First-principles data

We ran DFT (r2SCAN) on TaPO [P21/c, no. 14] and found that its volume is 14.4 Å³/atom. When Ge3S2Se4 [P3m1, no. 156] is calculated with r2SCAN+rVV10, the volume is 21.9 Å³/atom. We ran r2SCAN+SOC on ordered NbAs0.125P0.875 [Cmm2, no. 35] and found that its volume is 16.2 Å³/atom. We ran DFT (PBEsol) on Ga2SeTe2 [Imm2] (+1% biaxial strain in the (001) plane) and found that its volume is 29.2 Å³/atom. When Al3N2P [I-4m2, no. 119] is calculated with PET-OMAD-S (machine-learned potential), the volume is 13.2 Å³/atom. Experimentally, unstrained CsF (Fm-3m) has a volume of 27.11 Å³/atom (diffraction). When rock-salt CsF [Fm-3m] (+1.5% biaxial strain in the (001) plane) is calculated with DFT (PBEsol), the volume is 26.8 Å³/atom. When NbTiSi4 [Amm2, no. 38] is calculated with DFT (r2SCAN), the volume is 14.5 Å³/atom. We ran DFT (r2SCAN) on ZnSc2Au [Fm-3m, no. 225] and found that its volume is 18.9 Å³/atom. When TiAuZnAl [Pmmm, no. 47] is calculated with SG4, the volume is 15.3 Å³/atom. When Ta2TiNi [P4mm] is calculated with MACE-MPA-0 (machine-learned potential), the volume is 15.9 Å³/atom. We ran Stillinger-Weber (force field) on ordered Cd0.75Zn0.25S0.5Se0.5 [P3m1, no. 156] and found that its volume is 25.0 Å³/atom. We ran MACE-MPA-0 (machine-learned potential) on RhCuAl3 [I4mm, no. 107] and found that its volume is 14.1 Å³/atom.